Relaxed structures from a DFT study of Si on O's site in MgAl2O4 (Fd-3m)

They can include metastable forms and reference structures, such as a clean host or a free molecule. Learned potentials proposed many of the starting structures, and made any amorphous part.

A periodic cell (Al52Mg26O103Si, charge +2), relaxed in r2SCAN:
182
Lattice="12.1271 4.0424 0 4.0424 0 12.1271 0 -12.1271 4.0424" pbc="T T T"
Mg 9.091 1.004 1.006
O 1.88 -2.146 1.878
O 9.994 -2.123 1.915
O 12.213 0.116 1.895
O 3.828 0.262 1.937
Al 2.011 -4.044 2.007
Al 8.094 -2.029 2.025
Al 6.173 0.006 2.038
Al 12.078 1.993 2.041
O 3.928 -4.135 2.125
O 6.137 -1.876 2.133
O 8.003 -0.117 2.141
O 10.16 2.094 2.169
Mg 7.074 -5.05 3.029
Mg 3.041 -1.191 3.037
Mg 11.116 -1.016 3.04
O 6.168 -8.203 3.94
O 3.926 -5.941 3.926
O 11.977 -5.939 3.89
O 2.128 -4.129 3.922
O 10.218 -4.139 3.935
O 7.962 -1.905 3.931
O 6.153 -0.098 3.915
O 12.027 2.151 3.943
Al 8.078 -8.092 4.029
Al 2.02 -6.045 4.03
Al 10.08 -6.038 4.029
Al 4.048 -4.051 4.045
Al 12.143 -4.059 4.048
O 10.036 -7.986 4.137
O 8.191 -6.188 4.137
Al 6.07 -2.024 4.053
Al 8.1 -0.001 4.065
Al 10.094 2.015 4.066
O 4.159 -10.178 4.2
O 1.939 -7.983 4.191
O 5.957 -3.929 4.151
O 4.171 -2.142 4.178
O 12.251 -2.141 4.152
O 10 0.104 4.166
O 8.186 1.902 4.175
Mg 0.472 -11.673 4.508
Mg 5.073 -7.032 5.027
Mg 9.093 -3.025 5.049
Mg 5.08 1.009 5.093
Mg 13.123 1.004 5.059
O 8.177 -7.982 5.934
O 9.978 -6.183 5.944
O 5.999 -10.229 5.993
O 1.921 -6.127 5.951
O 4.155 -3.924 5.958
O 12.289 -3.946 5.966
O 5.953 -2.118 5.959
O 8.188 0.107 5.96
O 9.994 1.91 5.962
Si 2.104 -11.069 6.141
Al 4.224 -9.939 6.147
Al 10.032 -8.108 6.086
Al 2.046 -7.963 6.08
Al 8.081 -6.051 6.055
Al 6.073 -4.036 6.063
Al 4.051 -2.025 6.074
Al 12.12 -2.01 6.055
O 2.124 -1.876 6.145
Al 10.104 -0.005 6.067
O 11.858 -8.259 6.186
O 3.946 -8.131 6.201
O 6.178 -5.944 6.171
O 7.979 -4.149 6.161
O 10.224 -1.921 6.161
O 3.901 -0.1 6.17
O 12.012 -0.111 6.165
Mg 11.129 -5.069 7.047
Mg 7.111 -9.069 7.121
Mg 3.044 -5.03 7.082
Mg 7.093 -1.027 7.081
O 1.94 -11.86 7.862
O 10.179 -8.19 8.012
O 2.158 -8.134 7.983
Al 12.072 -8.056 8.045
O 7.981 -5.949 7.965
O 6.189 -4.145 7.964
O 3.909 -1.911 7.977
O 12.02 -1.912 7.957
O 10.214 -0.124 7.961
O 4.016 -9.894 8.06
Al 4.09 -8.001 8.136
Al 6.084 -6.034 8.092
Al 8.106 -4.045 8.074
Al 10.117 -2.035 8.074
Al 4.04 -0.007 8.108
Al 12.109 -0.007 8.071
Al 14.12 1.994 8.076
O 5.973 -7.939 8.207
O 4.165 -6.134 8.212
O 12.289 -6.133 8.204
O 10.019 -3.947 8.186
O 8.22 -2.145 8.183
O 5.937 0.095 8.173
O 14.018 0.104 8.178
O 12.214 1.909 8.169
Al 2.106 -9.941 8.267
Mg 9.071 -7.052 9.116
Mg 5.052 -3.05 9.072
Mg 13.113 -2.99 9.113
Mg 9.111 1.016 9.058
O 12.311 -7.976 9.936
O 4.155 -7.937 10.021
O 5.959 -6.151 10.006
O 14.081 -6.189 10.046
O 8.219 -3.946 9.992
O 10.014 -2.143 9.993
Al 6.097 -0.032 10.032
O 4.144 0.097 10.047
O 12.201 0.094 9.986
O 13.979 1.868 9.957
Al 8.083 -10.101 10.121
Al 6.075 -8.063 10.128
Al 12.118 -6.051 10.114
Al 4.05 -6.031 10.126
Al 10.12 -4.048 10.096
Al 8.11 -2.038 10.086
Al 14.118 -0.018 10.096
Al 12.091 2.003 10.085
O 6.173 -9.98 10.232
O 7.972 -8.187 10.229
Al 14.155 -8.076 10.233
O 10.236 -5.967 10.213
O 12.041 -4.16 10.218
O 3.913 -4.124 10.216
O 6.21 -1.959 10.156
O 14.256 -1.902 10.22
O 8.016 -0.115 10.179
O 10.197 2.119 10.223
Mg 15.059 2.949 11.02
Mg 11.121 -9.075 11.085
Mg 7.085 -5.042 11.118
Mg 11.082 -1.004 11.135
Mg 3.062 -9.057 11.168
O 6.19 -0.183 11.857
O 7.97 -9.992 12.02
O 6.167 -8.186 12.028
O 12.026 -5.966 12.008
O 3.924 -5.933 12.022
O 10.231 -4.161 12.01
O 7.989 -1.904 12.023
O 14.249 -0.093 12.007
O 12.004 2.113 12.012
Al 6.067 -10.094 12.129
O 14.247 -8.206 12.069
Al 8.083 -8.081 12.135
Al 10.109 -6.066 12.13
Al 4.023 -4.03 12.118
Al 12.13 -4.038 12.13
Al 6.084 -2.055 12.075
Al 14.142 -2.008 12.133
Al 8.049 0.02 12.071
O 4.145 -10.235 12.245
O 10.002 -7.977 12.235
O 8.199 -6.167 12.239
O 5.93 -3.928 12.217
O 14.033 -3.915 12.243
O 12.225 -2.116 12.245
O 4.137 -2.049 12.228
O 9.935 0.107 12.312
Mg 5.052 -7.054 13.134
Mg 9.113 -3.045 13.122
Mg 13.114 -7.063 13.166
O 5.954 -10.231 14.021
O 8.189 -7.974 14.043
O 9.998 -6.176 14.042
O 12.228 -3.922 14.04
Al 4.035 -10.082 14.129
Al 10.094 -8.085 14.146
Al 8.085 -6.059 14.142
O 14.242 -5.933 14.241
Al 14.151 -4.028 14.153
O 3.942 -8.183 14.252
O 12.008 -8.213 14.261
O 6.17 -5.942 14.257
Mg 7.059 -9.108 15.16
Al 10.105 -10.097 16.157

A periodic cell (Al52Mg26O103Si, charge +4), relaxed in r2SCAN with forces of up to 0.11 eV/Å left:
182
Lattice="12.1271 4.0424 0 4.0424 0 12.1271 0 -12.1271 4.0424" pbc="T T T"
O 2.032 0.22 0.187
Mg 9.119 1.03 1.013
O 10.021 -2.153 1.923
O 1.886 -2.137 1.882
O 12.207 0.107 1.858
O 4.163 0.156 1.935
Al 2.018 -4.073 2.012
Al 8.101 -2.028 2.032
Al 6.112 -0.008 2.017
Al 12.146 1.927 2.034
O 3.906 -4.147 2.102
O 6.185 -1.901 2.116
O 8.008 -0.104 2.116
O 10.303 2.241 2.079
Mg 7.039 -5.048 3.022
Mg 3.022 -1.002 3.024
Mg 11.112 -1.015 3.031
O 6.158 -8.197 3.919
O 3.91 -5.933 3.923
O 2.101 -4.125 3.905
O 7.988 -1.899 3.924
O 6.191 -0.09 3.909
O 12.063 2.222 3.862
Al 8.022 -8.09 4.007
Al 2.017 -6.018 4.028
O 10.28 -4.195 3.973
Al 4.036 -4.019 4.018
Al 6.067 -2.009 4.029
Al 8.104 0.019 4.017
Al 10.124 2.058 4.036
Mg 0.051 -12.107 4.086
O 10.163 -7.962 4.142
O 8.189 -6.197 4.126
Al 10.024 -6.026 4.074
Al 12.164 -3.998 4.079
O 5.943 -3.918 4.139
O 4.145 -2.112 4.128
O 10.027 0.16 4.113
O 8.233 1.952 4.109
O 4.163 -10.182 4.182
O 1.928 -7.961 4.18
O 12.29 -6.042 4.196
O 12.237 -2.126 4.15
O 1.926 0.165 4.157
Mg 5.023 -7.07 5.027
Mg 9.086 -3.033 5.043
Mg 5.038 0.999 5.014
Mg 13.114 1.028 5.04
Si 1.343 -10.734 5.386
O 6.02 -10.201 5.943
O 8.194 -7.972 5.901
O 9.973 -6.157 5.945
O 1.901 -6.11 5.946
O 4.139 -3.908 5.928
O 5.938 -2.112 5.937
O 8.199 0.142 5.912
O 10.005 1.951 5.914
Al 6.044 -4.024 6.048
O 12.257 -3.92 5.971
Al 4.036 -2.017 6.034
Al 10.092 0.023 6.042
Al 4.206 -10.089 6.065
O 3.865 -8.246 6.139
Al 10.02 -8.027 6.082
Al 2.015 -7.922 6.065
O 12.303 -7.859 6.073
Al 8.036 -6.037 6.064
Al 12.089 -1.98 6.058
O 11.986 -0.096 6.145
O 6.147 -5.954 6.153
O 7.956 -4.148 6.162
O 2.112 -1.898 6.154
O 10.19 -1.901 6.152
O 3.908 -0.099 6.159
Mg 7.081 -0.995 7.022
Mg 7.095 -9.065 7.075
Mg 3.045 -5.016 7.057
Mg 11.087 -5.017 7.097
O 3.862 -10.013 7.905
O 2.095 -8.244 7.911
O 10.28 -8.124 7.913
O 7.952 -5.959 7.963
O 6.149 -4.148 7.967
O 3.905 -1.909 7.984
O 11.979 -1.92 7.952
O 10.172 -0.111 7.951
Al 4.018 -0.024 8.024
Al 14.092 1.965 8.018
Al 4.03 -8.079 8.07
Al 12.165 -8.015 8.109
Al 6.038 -6.058 8.066
Al 8.051 -4.028 8.09
Al 10.068 -2.008 8.077
Al 12.078 -0.015 8.058
O 13.986 0.063 8.141
O 12.18 1.89 8.145
Al 2.018 -10.081 8.249
O 5.917 -7.984 8.154
O 4.115 -6.194 8.163
O 12.26 -6.123 8.213
O 9.952 -3.914 8.21
O 8.144 -2.099 8.217
O 5.915 0.093 8.175
Mg 9.092 -7.057 9.093
Mg 5.057 -3.018 9.099
Mg 13.096 -3.039 9.073
Mg 9.074 1.012 9.083
O 13.911 1.773 9.874
O 4.121 -8.002 9.955
O 12.235 -7.951 9.994
O 5.916 -6.188 9.967
O 8.141 -3.898 10.019
O 9.951 -2.109 10.014
Al 6.089 0.041 10.004
O 12.171 0.06 9.963
Al 12.056 1.974 10.046
Al 8.086 -10.086 10.072
Al 6.047 -8.09 10.076
Al 14.13 -8.087 10.136
O 14.034 -6.165 10.063
Al 4.018 -6.084 10.08
Al 12.094 -6.038 10.149
Al 10.077 -4.024 10.122
Al 8.074 -1.997 10.118
Al 14.083 -0.08 10.053
O 6.154 -10.003 10.175
O 7.958 -8.187 10.191
O 10.199 -5.937 10.22
O 3.901 -4.149 10.195
O 12.003 -4.141 10.231
O 14.239 -1.949 10.203
O 4.149 0.108 10.156
O 10.193 2.13 10.209
O 6.122 -1.814 10.299
O 7.913 -0.054 10.284
Mg 14.892 2.87 10.851
Mg 3.043 -9.077 11.141
Mg 11.092 -9.071 11.109
Mg 7.049 -5.089 11.094
Mg 11.112 -1.039 11.138
O 7.956 -10.004 11.989
O 6.139 -8.207 11.989
O 3.916 -5.982 11.998
O 11.997 -5.944 12.037
O 10.198 -4.138 12.027
O 14.246 -0.109 11.993
O 12.047 2.14 11.99
Al 6.066 -10.098 12.069
O 14.249 -8.213 12.058
Al 8.067 -8.082 12.111
Al 10.077 -6.052 12.133
Al 4 -4.104 12.082
Al 12.116 -4.044 12.148
Al 6.078 -2.123 12.143
Al 14.139 -2.047 12.129
O 7.904 -1.832 12.065
Al 10.133 2.023 12.104
O 4.134 -10.259 12.237
O 9.976 -7.967 12.23
O 8.168 -6.175 12.231
O 5.899 -3.943 12.204
O 4.124 -1.971 12.208
Al 8.108 0.054 12.174
O 9.996 0.122 12.239
O 14.051 -3.962 12.276
O 12.249 -2.149 12.257
Mg 5.047 -7.087 13.133
Mg 13.133 -7.037 13.147
Mg 9.084 -3.012 13.14
O 5.949 -10.219 14.01
O 8.172 -7.977 14.025
O 9.976 -6.179 14.039
Al 4.08 -10.079 14.072
Al 10.079 -8.081 14.123
Al 8.07 -6.067 14.136
O 12.264 -3.954 14.071
O 12.037 -8.207 14.25
Al 14.162 -4.04 14.168
O 3.977 -8.246 14.322
O 6.146 -5.953 14.25
O 14.346 -5.992 14.344
Mg 7.076 -9.085 15.149

A periodic cell (Al52Mg26O103Si, charge -1, atomic moments summing to 0.5 μB), relaxed in r2SCAN with forces of up to 0.16 eV/Å left:
182
Lattice="12.1271 4.0424 0 4.0424 0 12.1271 0 -12.1271 4.0424" pbc="T T T"
Mg 9.063 1 0.996
O 1.889 -2.113 1.885
O 9.986 -2.114 1.892
O 4.282 0.039 1.881
O 12.213 0.134 1.881
Al 2.02 -3.998 2.003
Al 8.09 -2.024 2.024
Al 6.108 -0.02 1.999
Al 12.082 2.003 2.042
O 3.93 -4.123 2.115
O 6.207 -1.926 2.128
O 7.988 -0.118 2.139
O 10.145 2.091 2.15
Mg 7.064 -5.032 3.019
Mg 11.076 -0.968 3.009
Mg 2.956 -0.861 2.96
O 11.899 -5.932 3.809
O 6.179 -8.192 3.927
O 3.92 -5.908 3.924
O 2.118 -4.108 3.911
O 10.18 -4.124 3.89
O 7.976 -1.908 3.94
O 6.186 -0.108 3.933
Al 8.08 -8.084 4.021
O 1.873 -7.831 4.038
Al 1.988 -6.001 4.005
Al 10.062 -6.029 3.996
Al 4.028 -3.996 4.02
Al 12.119 -4.015 4.023
Al 6.049 -2.004 4.03
O 11.975 2.113 3.952
O 4.227 -10.235 4.121
O 10.023 -7.979 4.129
O 8.181 -6.177 4.126
O 5.943 -3.911 4.14
O 4.128 -2.085 4.127
O 12.205 -2.051 4.117
Al 8.075 0.001 4.057
Al 10.073 2.023 4.056
O 9.969 0.12 4.168
O 8.167 1.918 4.174
O 1.878 0.023 4.297
Mg 0.508 -11.614 4.551
Mg 5.057 -7.043 5.024
Mg 9.108 -3.019 5.052
Mg 5.092 0.98 5.106
Mg 13.131 1.031 5.053
Si 1.848 -10.291 5.889
O 8.18 -7.974 5.93
O 9.981 -6.177 5.928
O 1.9 -6.123 5.932
O 4.148 -3.915 5.938
O 12.142 -3.805 5.905
O 5.943 -2.121 5.945
O 6.013 -10.219 5.951
Al 2.03 -8.001 6.047
Al 8.087 -6.054 6.047
Al 6.063 -4.032 6.046
Al 4.029 -2.011 6.046
Al 12.097 -1.973 6.026
O 8.169 0.123 5.97
O 9.966 1.916 5.97
Al 4.15 -10.1 6.14
Al 10.054 -8.103 6.088
O 7.977 -4.148 6.148
Al 10.082 0.017 6.075
Al 14.118 4.015 6.119
O 11.889 -8.288 6.195
O 4.016 -8.133 6.222
O 6.181 -5.939 6.156
O 2.125 -1.939 6.207
O 10.186 -1.868 6.166
O 3.924 -0.117 6.203
O 11.999 -0.083 6.169
Mg 11.214 -5.098 7.008
Mg 7.074 -9.073 7.093
Mg 3.041 -5.047 7.063
Mg 7.076 -1.027 7.077
O 10.172 -8.204 7.999
O 2.182 -8.15 8.039
O 7.981 -5.953 7.956
O 6.191 -4.148 7.95
O 3.926 -1.923 7.985
O 12.012 -1.898 7.959
O 10.205 -0.105 7.978
O 4.043 -9.945 8.083
Al 4.065 -8.051 8.106
Al 12.118 -8.085 8.103
Al 6.076 -6.046 8.083
Al 8.113 -4.052 8.057
Al 10.115 -2.035 8.06
Al 4.035 -0.017 8.093
Al 12.11 -0.003 8.073
Al 14.137 1.99 8.074
Al 2.1 -10.12 8.193
O 5.985 -7.937 8.223
O 4.173 -6.131 8.21
O 10.026 -3.958 8.158
O 8.213 -2.149 8.17
O 5.945 0.102 8.187
O 14.026 0.089 8.182
O 12.219 1.902 8.181
O 12.206 -6.196 8.272
Mg 9.083 -7.06 9.108
Mg 5.056 -3.058 9.067
Mg 13.122 -3.022 9.093
Mg 9.096 1.02 9.095
O 4.173 -7.933 10.028
O 5.965 -6.139 10.008
O 8.21 -3.949 9.967
O 10.006 -2.153 9.966
O 4.142 0.099 10.03
O 12.22 0.098 9.979
O 13.995 1.871 9.958
Al 8.068 -10.092 10.123
Al 6.069 -8.059 10.125
O 12.202 -7.981 10.059
O 14.037 -6.184 10.059
Al 12.106 -6.075 10.129
Al 4.05 -6.041 10.112
Al 10.112 -4.056 10.082
Al 8.101 -2.038 10.079
Al 6.097 -0.025 10.061
Al 14.125 -0.019 10.087
Al 12.102 2.014 10.08
O 6.172 -9.979 10.246
O 7.971 -8.178 10.243
O 10.192 -5.953 10.238
O 12.012 -4.153 10.218
O 3.915 -4.129 10.211
O 6.198 -1.957 10.151
O 14.252 -1.903 10.213
O 8.003 -0.133 10.181
O 10.222 2.14 10.196
Mg 15.069 2.967 11.026
Mg 3.043 -9.07 11.121
Mg 11.075 -9.101 11.139
Mg 7.088 -5.03 11.122
Mg 11.114 -1.033 11.085
O 6.199 -0.203 11.897
O 7.967 -9.987 12.034
O 6.163 -8.181 12.035
O 3.924 -5.926 12.016
O 11.99 -5.94 12.024
O 10.204 -4.141 12.012
O 7.999 -1.935 11.981
O 14.244 -0.092 12
O 12.029 2.138 11.991
Al 6.06 -10.095 12.143
O 14.252 -8.221 12.05
Al 10.086 -6.05 12.137
Al 4.023 -4.02 12.111
Al 12.113 -4.029 12.118
Al 6.088 -2.04 12.084
Al 14.14 -2.01 12.117
Al 8.103 -0.001 12.121
Al 10.124 2.013 12.111
O 4.141 -10.229 12.231
Al 8.066 -8.078 12.161
O 5.932 -3.909 12.209
O 14.026 -3.912 12.214
O 4.131 -2.065 12.215
O 12.233 -2.12 12.226
O 10.052 0.107 12.207
O 9.973 -7.966 12.259
O 8.181 -6.165 12.253
Mg 13.103 -7.075 13.109
Mg 5.052 -7.041 13.145
Mg 9.105 -3.009 13.14
O 5.94 -10.225 14.03
O 9.98 -6.165 14.048
O 12.226 -3.921 14.021
Al 4.006 -10.074 14.103
O 8.164 -7.976 14.073
Al 14.132 -4.029 14.12
O 3.901 -8.166 14.211
O 12.013 -8.196 14.245
Al 10.081 -8.08 14.159
Al 8.065 -6.049 14.158
O 6.164 -5.883 14.22
O 14.199 -5.93 14.188
Mg 7.014 -9.131 15.255

A periodic cell (Al52Mg26O103Si, charge +1, atomic moments summing to 1.6 μB), relaxed in r2SCAN:
182
Lattice="12.1271 4.0424 0 4.0424 0 12.1271 0 -12.1271 4.0424" pbc="T T T"
Mg 9.086 1.006 1.009
O 1.898 -2.118 1.893
O 9.991 -2.116 1.899
O 4.215 0.098 1.898
O 12.213 0.138 1.875
Al 2.015 -4.017 2.003
Al 8.085 -2.021 2.021
Al 6.099 -0.019 2.007
O 3.921 -4.135 2.116
O 6.184 -1.915 2.125
O 7.984 -0.113 2.132
Al 12.108 2.009 2.053
O 10.192 2.126 2.141
Mg 7.067 -5.046 3.023
Mg 3.012 -0.966 3.01
Mg 11.093 -0.981 3.016
O 6.184 -8.198 3.923
O 3.914 -5.928 3.924
O 11.976 -5.926 3.888
O 2.116 -4.118 3.91
O 10.203 -4.125 3.918
O 7.968 -1.905 3.931
O 6.172 -0.102 3.923
O 12.001 2.133 3.947
Al 8.091 -8.088 4.015
Al 1.999 -6.009 4.009
Al 10.08 -6.015 4.024
Al 4.034 -4.017 4.025
Al 12.117 -4.005 4.028
Al 6.058 -2.013 4.034
Al 8.075 0.003 4.046
O 4.216 -10.214 4.128
O 10.109 -7.973 4.135
O 1.9 -7.897 4.123
O 8.204 -6.189 4.125
O 5.946 -3.924 4.14
O 4.142 -2.106 4.139
O 12.22 -2.087 4.131
Al 10.086 2.022 4.056
O 1.902 0.095 4.22
O 9.979 0.12 4.155
O 8.181 1.917 4.159
Mg 0.296 -11.821 4.335
Mg 5.045 -7.066 5.019
Mg 9.082 -3.022 5.05
Mg 5.046 0.997 5.055
Mg 13.127 1.016 5.057
Si 1.744 -10.375 5.789
O 6.018 -10.21 5.943
O 8.209 -7.982 5.916
O 9.991 -6.172 5.939
O 1.898 -6.102 5.938
O 4.15 -3.918 5.938
O 12.211 -3.862 5.935
O 5.947 -2.126 5.948
Al 8.082 -6.062 6.048
Al 6.059 -4.041 6.046
Al 12.088 -1.978 6.04
O 8.171 0.118 5.955
O 9.969 1.916 5.959
Al 4.187 -10.1 6.057
Al 10.08 -8.084 6.097
Al 2.013 -7.929 6.053
Al 4.042 -2.015 6.055
Al 10.078 0.008 6.065
Al 14.132 4.023 6.105
O 3.917 -8.198 6.161
O 11.974 -8.223 6.19
O 6.169 -5.963 6.152
O 7.968 -4.162 6.154
O 2.129 -1.921 6.179
O 10.19 -1.897 6.161
O 3.921 -0.109 6.19
O 11.989 -0.094 6.161
Mg 7.101 -9.074 7.078
Mg 11.151 -5.066 7.052
Mg 3.044 -5.028 7.064
Mg 7.066 -1.014 7.073
O 3.917 -9.997 7.96
O 2.12 -8.202 7.958
O 10.198 -8.191 7.992
O 7.966 -5.971 7.956
O 6.169 -4.165 7.954
O 3.918 -1.918 7.99
O 12.001 -1.914 7.954
O 10.192 -0.116 7.967
Al 4.038 -8.078 8.081
Al 12.116 -8.083 8.114
Al 6.058 -6.067 8.069
Al 8.087 -4.056 8.068
Al 10.095 -2.032 8.067
Al 4.03 -0.017 8.095
Al 12.097 -0.011 8.065
Al 14.12 1.985 8.051
Al 2.016 -10.102 8.234
O 5.94 -7.98 8.183
O 4.14 -6.176 8.18
O 9.997 -3.95 8.175
O 8.188 -2.146 8.179
O 5.928 0.097 8.206
O 14.01 0.084 8.165
O 12.206 1.896 8.163
O 12.214 -6.175 8.262
Mg 9.079 -7.067 9.108
Mg 5.064 -3.044 9.077
Mg 13.108 -3.031 9.086
Mg 9.092 1.017 9.082
O 13.967 1.84 9.923
O 4.135 -7.977 9.985
O 12.225 -7.979 10.034
O 5.939 -6.172 9.985
O 8.187 -3.947 9.98
O 9.991 -2.149 9.977
O 12.204 0.084 9.969
Al 8.063 -10.101 10.108
Al 6.05 -8.084 10.104
O 14.033 -6.174 10.066
Al 4.033 -6.059 10.095
Al 12.093 -6.071 10.147
Al 10.097 -4.052 10.095
Al 8.092 -2.036 10.086
Al 6.103 -0.006 10.079
Al 14.11 -0.039 10.07
O 4.143 0.106 10.109
Al 12.091 1.999 10.062
O 6.148 -9.996 10.22
O 7.952 -8.191 10.22
O 10.193 -5.957 10.233
O 12.009 -4.157 10.22
O 3.91 -4.135 10.198
O 6.184 -1.923 10.192
O 14.247 -1.92 10.202
O 7.992 -0.117 10.2
O 10.216 2.136 10.196
Mg 15.019 2.906 10.975
Mg 3.041 -9.08 11.148
Mg 11.081 -9.095 11.122
Mg 7.061 -5.051 11.109
Mg 11.106 -1.034 11.098
O 7.954 -9.995 12.019
O 6.146 -8.195 12.016
O 3.92 -5.94 12
O 11.994 -5.946 12.032
O 10.203 -4.148 12.014
O 7.991 -1.915 12.002
O 6.191 -0.142 11.972
O 14.248 -0.09 11.99
O 12.047 2.135 11.985
Al 6.053 -10.104 12.129
O 14.253 -8.218 12.052
Al 8.062 -8.082 12.137
Al 10.081 -6.055 12.136
Al 4.021 -4.029 12.101
Al 12.112 -4.033 12.126
Al 6.098 -2.035 12.106
Al 14.137 -2.015 12.119
Al 8.111 -0.001 12.115
Al 10.143 2.014 12.098
O 9.973 -7.969 12.245
O 8.171 -6.17 12.242
O 5.922 -3.908 12.209
O 14.029 -3.92 12.232
O 12.233 -2.125 12.231
O 4.137 -2.009 12.22
O 10.029 0.11 12.223
O 4.135 -10.241 12.255
Mg 13.123 -7.062 13.127
Mg 5.046 -7.048 13.128
Mg 9.101 -3.025 13.138
O 5.945 -10.219 14.035
O 9.98 -6.17 14.044
O 12.231 -3.924 14.034
Al 4.03 -10.061 14.125
Al 10.09 -8.079 14.145
O 8.171 -7.973 14.051
Al 8.068 -6.054 14.147
Al 14.136 -4.023 14.135
O 3.923 -8.168 14.24
O 12.028 -8.203 14.245
O 6.156 -5.915 14.236
O 14.241 -5.933 14.235
Mg 7.05 -9.106 15.193

A periodic cell (Al52Mg26O103Si, charge +3, atomic moments summing to 0.5 μB), relaxed in r2SCAN:
182
Lattice="12.1271 4.0424 0 4.0424 0 12.1271 0 -12.1271 4.0424" pbc="T T T"
O 2.079 0.097 0.211
Mg 9.128 1.032 1.019
O 1.925 -2.139 1.922
O 10.001 -2.12 1.893
O 4.257 0.089 1.938
O 12.217 0.134 1.866
Al 2.029 -4.056 2.024
Al 8.101 -2.024 2.022
Al 6.143 -0.022 2.022
Al 12.173 1.985 2.04
O 3.921 -4.153 2.12
O 6.2 -1.909 2.124
O 8.018 -0.101 2.125
O 10.304 2.236 2.092
Mg 7.061 -5.051 3.015
Mg 11.115 -1.015 3.018
Mg 3.061 -0.998 3.065
O 6.167 -8.206 3.93
O 3.909 -5.951 3.933
O 11.972 -5.936 3.881
O 2.112 -4.139 3.921
O 10.202 -4.127 3.915
O 7.988 -1.897 3.927
O 6.203 -0.099 3.926
O 12.054 2.195 3.896
Al 8.055 -8.088 4.001
Al 2.003 -6.042 4.025
Al 10.065 -5.99 4.009
Al 4.042 -4.036 4.034
Al 12.116 -4.036 4.031
Al 6.078 -2.021 4.039
Al 8.109 0.011 4.031
Al 10.127 2.044 4.04
Mg 0.071 -11.874 4.107
O 10.148 -7.981 4.135
O 8.203 -6.2 4.12
O 5.954 -3.933 4.145
O 12.229 -2.127 4.143
O 10.025 0.148 4.122
O 8.234 1.945 4.122
O 4.165 -10.222 4.208
O 1.898 -7.967 4.15
O 4.163 -2.127 4.154
O 1.93 0.092 4.259
Mg 5.016 -7.095 5.039
Mg 9.078 -3.026 5.05
Mg 5.061 0.973 5.058
Mg 13.127 1.014 5.054
Si 1.672 -11.055 5.713
O 8.196 -7.979 5.905
O 1.899 -6.15 5.949
O 9.986 -6.169 5.928
O 4.148 -3.926 5.944
O 12.226 -3.929 5.943
O 8.202 0.135 5.928
O 10.005 1.941 5.926
O 6.038 -10.212 5.953
Al 1.977 -7.986 6.027
Al 8.056 -6.046 6.047
O 5.952 -2.129 5.952
Al 12.088 -2.006 6.046
Al 4.225 -10.138 6.101
O 3.852 -8.294 6.14
Al 10.019 -8.033 6.073
O 12.336 -7.982 6.118
Al 6.051 -4.042 6.052
Al 4.048 -2.029 6.062
Al 10.099 0.014 6.05
Al 14.136 4.016 6.139
O 6.152 -5.97 6.152
O 7.959 -4.159 6.163
O 2.125 -1.925 6.184
O 10.188 -1.902 6.16
O 3.921 -0.116 6.196
O 11.994 -0.109 6.153
Mg 7.085 -1.002 7.036
Mg 7.103 -9.069 7.083
Mg 11.119 -5.06 7.077
Mg 3.035 -5.038 7.053
O 2.091 -8.294 7.9
O 10.281 -8.135 7.92
O 3.902 -10.038 7.951
O 7.959 -5.975 7.956
O 6.157 -4.164 7.97
O 3.921 -1.919 8.004
O 11.989 -1.931 7.954
O 10.183 -0.117 7.961
Al 14.11 1.962 8.045
Al 4.025 -8.097 8.072
Al 6.046 -6.072 8.062
Al 8.063 -4.047 8.082
Al 10.078 -2.025 8.074
Al 4.021 -0.025 8.074
Al 12.091 -0.025 8.062
Al 12.16 -8.058 8.163
O 5.918 -7.994 8.161
O 4.116 -6.207 8.161
O 12.283 -6.171 8.215
O 9.967 -3.938 8.194
O 8.153 -2.117 8.213
O 5.927 0.092 8.183
O 14.002 0.064 8.154
O 12.194 1.883 8.159
Al 2.052 -10.133 8.277
Mg 9.092 -7.068 9.093
Mg 13.115 -3.056 9.064
Mg 5.081 -3.022 9.105
Mg 9.078 1.008 9.089
O 13.936 1.802 9.9
O 4.119 -8.002 9.964
O 12.223 -7.964 10.038
O 5.922 -6.189 9.969
O 8.148 -3.916 10.006
O 9.957 -2.123 10.001
Al 6.086 0.039 10.008
O 12.191 0.068 9.964
Al 8.086 -10.092 10.088
Al 6.048 -8.096 10.085
O 14.037 -6.178 10.09
Al 4.024 -6.079 10.081
Al 10.08 -4.038 10.107
Al 8.076 -2.014 10.116
Al 14.099 -0.061 10.057
O 4.15 0.092 10.142
Al 12.071 1.981 10.059
O 6.16 -10.004 10.196
O 7.96 -8.192 10.199
Al 12.098 -6.05 10.155
O 10.197 -5.949 10.214
O 12 -4.151 10.212
O 3.917 -4.137 10.201
O 14.246 -1.932 10.191
O 10.195 2.12 10.218
O 6.139 -1.818 10.298
O 7.924 -0.064 10.283
Mg 14.984 2.819 10.935
Mg 11.083 -9.09 11.135
Mg 7.049 -5.078 11.105
Mg 11.116 -1.038 11.109
Mg 3.043 -9.077 11.165
O 7.956 -10.005 12.003
O 6.143 -8.204 11.996
O 3.922 -5.961 11.991
O 11.982 -5.941 12.031
O 10.19 -4.142 12.011
O 14.262 -0.088 11.99
O 12.055 2.138 11.994
Al 6.056 -10.096 12.098
O 14.25 -8.227 12.069
Al 8.063 -8.087 12.126
Al 10.073 -6.056 12.134
Al 4.023 -4.087 12.096
Al 12.106 -4.032 12.129
Al 14.133 -2.028 12.115
O 7.942 -1.858 12.053
Al 10.145 2.02 12.116
O 9.968 -7.973 12.242
O 8.164 -6.179 12.239
O 5.914 -3.913 12.213
O 14.024 -3.925 12.233
Al 6.088 -2.062 12.169
O 12.237 -2.128 12.235
O 4.167 -1.927 12.247
Al 8.162 0.017 12.166
O 10.034 0.12 12.229
O 4.137 -10.258 12.253
Mg 5.052 -7.066 13.122
Mg 13.106 -7.059 13.127
Mg 9.097 -3.023 13.152
O 5.937 -10.224 14.028
O 8.165 -7.989 14.045
O 9.975 -6.183 14.044
O 12.232 -3.925 14.036
Al 4.019 -10.038 14.108
Al 10.076 -8.088 14.139
Al 8.07 -6.074 14.149
Al 14.132 -4.019 14.129
O 3.923 -8.173 14.238
O 12.018 -8.213 14.246
O 6.151 -5.941 14.247
O 14.238 -5.936 14.23
Mg 7.06 -9.118 15.183
